crystal & symmetry & experiment & method & remark & net moment [μB/atom] \\
\hline
α-CuMoO4 & P-1 & - & r2SCAN+U & the magnetic order is undecided & 0.17 \\
MgBeGeO4 & Pnma & - & HSE & - & 0.00 \\
lithium nickel oxide & C2/m, #12 & - & HSE & - & 0.00 \\
BaBi2O4 & R-3m & - & HSE06+D3 & - & 0.00 \\
TaSiAs & P4/nmm & - & r²SCAN & - & 0.00 \\
Cs4ICl & R-3m & - & vdW-DF3-opt2 & - & 0.00 \\
AgVP₂Se₆ & P1, #1 & AgVP2Se6 (C2): saturation moment per atom 0.15 μB (isothermal magnetization) & r2SCAN+rVV10 & - & 0.20 \\
K₃In₃Ge₁₂Si₈ & Pm3̄n, #223 & - & r²SCAN & - & 0.00 \\